Computed values

cubic HfO2 (Fm-3m); DFT (PBEsol); volume 11 Å³ per atom [experimental value: volume = 11.15 Å³/atom (diffraction)]
FePt2Ni (Cmmm), +1% biaxial strain in the (001) plane; DFT (PBEsol); volume 13 Å³ per atom
Zn6Se5Te (R3); PET-OMAD-S (machine-learned potential); volume 23 Å³ per atom
Zr$_4$CN$_2$ (I4/mmm), +1% uniaxial strain along [110]; PET-OMat-S (machine-learned potential); volume 14 Å³ per atom
V$_2$MnCoSb$_2$ (R3m); PBE+U; volume 16 Å³ per atom
CrMo$_2$N$_3$ (P$\bar{3}$m1); DFT-LDA; volume 9 Å³ per atom
wurtzite MgTe (P63mc); PET-MAD-S 1.6 (machine-learned potential); volume 34 Å³ per atom [experimental value: volume = 33.00 Å³/atom (diffraction)]
ZrS2 (P-3m1); PBE+D3(BJ); volume 22 Å³ per atom
Ba$_2$FeNbO$_6$ (P4/mmm), P4/mmm order with 33% unlike pairs; DFT (PBEsol) (remark: not the ground state); volume 13 Å³ per atom
L12 MnPt$_3$ (Pm$\bar{3}$m); PW91; volume 15 Å³ per atom [experimental value: volume = 14.80 Å³/atom (diffraction)]
ordered In$_{0.75}$Ga$_{0.25}$Se (P3m1), -1% biaxial strain in the (0001) plane; PET-OMAD-S+D3(BJ) (machine-learned potential); volume 26 Å³ per atom
IrSi (P213); PET-MAD-S 1.6 (machine-learned potential); volume 13 Å³ per atom [experimental value: IrSi (Pnma): volume = 13.99 Å³/atom (diffraction)]